DFT results

At the DFT-PBE level, monoclinic MnFeB₈ (space group No. 10) shows a magnetic moment per atom of 0.0 Bohr magnetons per atom.
According to DFT (LDA), orthorhombic Fe₂Pt₃PdNi₂ (space group No. 25) (-0.8% uniaxial strain along [001]) has a magnetic moment per atom of 1.1 Bohr magnetons per atom.
At the DFT-PBE level, WVO4 (space group Pmma) shows a magnetic moment per atom of 0.2 Bohr magnetons per atom.
At the DFT-PBEsol level, rhombohedral PbFe₂SnO₆ (space group No. 146) (-2.4% uniaxial strain along [0001]) shows a magnetic moment per atom of 0.0 Bohr magnetons per atom.
According to WC, SrRuO3 (space group I4/mcm) (+2.4% uniaxial strain along [100]) has a magnetic moment per atom of 0.3 Bohr magnetons per atom. Experiment gives unstrained SrRuO3 (GdFeO3-type orthorhombic perovskite, Pnma) a saturation moment per atom of 0.32 μB (approximate).
According to DFT-PBE, perovskite CaMnO₃ (space group No. 62) (spins alternating (010) planes) has a magnetic moment per atom of 0.0 Bohr magnetons per atom.
At the DFT-PBE level, CaCu5-type LaNi5 (space group P6/mmm) shows a magnetic moment per atom of 0.2 Bohr magnetons per atom.
At the DFT-PBEsol level, monoclinic CdNi₃O₄ (space group No. 12) shows a magnetic moment per atom of 0.0 Bohr magnetons per atom.
According to DFT (r2SCAN), orthorhombic Mg₂CrBiO₆ (space group No. 63) has a magnetic moment per atom of 0.1 Bohr magnetons per atom.
According to DFT-PBEsol, cubic TiCo (space group No. 221) (at 12 GPa) (remark: doubtful) has a magnetic moment per atom of 0.3 Bohr magnetons per atom.
At the PW91 level, CoPd3 (space group Pm-3m) shows a magnetic moment per atom of 0.8 Bohr magnetons per atom. As measured, CoPd3 (phase not stated) has a saturation moment per atom of 0.84 μB.
According to DFT (LDA), Ru5Co (space group P-6m2) has a magnetic moment per atom of 0.2 Bohr magnetons per atom.
At the PBE+U level, CrVO3 (space group R32) shows a magnetic moment per atom of 0.0 Bohr magnetons per atom.
At the DFT (r2SCAN) level, tetragonal MnFeSe₂ (space group No. 115) shows a magnetic moment per atom of 1.0 Bohr magnetons per atom.
At the DFT-PBEsol level, a 2D sheet of VSeTe (+3% uniaxial strain along a shortest lattice vector) shows a magnetic moment per atom of 0.3 Bohr magnetons per atom.
At the DFT (r2SCAN) level, orthorhombic Mn₂SbNbO₆ (space group No. 63) shows a magnetic moment per atom of 0.0 Bohr magnetons per atom.
At the WC level, orthorhombic RuRhAl (space group No. 47) shows a magnetic moment per atom of 0.1 Bohr magnetons per atom.
According to DFT-PBEsol, CuRuCoNi (space group F-43m) has a magnetic moment per atom of 0.9 Bohr magnetons per atom.
According to DFT-PBE, orthorhombic MnCu₇Sb₄ (space group No. 38) (+2% uniaxial strain along [001], other dimensions held) has a magnetic moment per atom of 0.3 Bohr magnetons per atom.
According to DFT (LDA), trigonal InVTe₃ (space group No. 156) (+2% biaxial strain in the (0001) plane) has a magnetic moment per atom of 0.4 Bohr magnetons per atom.
According to DFT (r2SCAN), La3FeO6 (space group P3m1) has a magnetic moment per atom of 0.5 Bohr magnetons per atom.
At the DFT-PBEsol level, rhombohedral NiFe (space group No. 166) shows a magnetic moment per atom of 1.5 Bohr magnetons per atom. In experiments on NiFe (alloy, Fm-3m), the saturation moment per atom is 1.64 μB (magnetic induction).
At the DFT (r2SCAN) level, monoclinic Co₂RhO₄ (space group No. 8) shows a magnetic moment per atom of 0.8 Bohr magnetons per atom.
At the DFT-PBEsol level, orthorhombic Fe₄Co (space group No. 69) (+2% biaxial strain in the (001) plane) shows a magnetic moment per atom of 2.3 Bohr magnetons per atom.
According to DFT-PBE, cubic Cr₃Fe₂B (space group No. 213) has a magnetic moment per atom of 0.5 Bohr magnetons per atom.
According to DFT-PBE, tetragonal CsMn₂P₂ (space group No. 139) has a magnetic moment per atom of 0.7 Bohr magnetons per atom.
At the DFT (r2SCAN) level, orthorhombic InFe₃Ga₂O₉ (space group No. 63) shows a magnetic moment per atom of 0.0 Bohr magnetons per atom.
According to DFT-PBEsol, tetragonal ZrTaCoSi₂ (space group No. 119) (-3% biaxial strain in the (001) plane) has a magnetic moment per atom of 0.3 Bohr magnetons per atom.
According to DFT-PBEsol, tetragonal Ba₃Fe₂O₅Te (space group No. 123) has a magnetic moment per atom of 0.7 Bohr magnetons per atom.
According to DFT-PBE, orthorhombic HfVO₄ (space group No. 31) has a magnetic moment per atom of 0.2 Bohr magnetons per atom.
According to LDA (VWN), hexagonal HfV (space group No. 187) (at 5 GPa) has a magnetic moment per atom of 0.5 Bohr magnetons per atom.
According to DFT (r2SCAN), trigonal Co₂Pd (space group No. 164) (-3% biaxial strain in the (0001) plane) has a magnetic moment per atom of 1.3 Bohr magnetons per atom.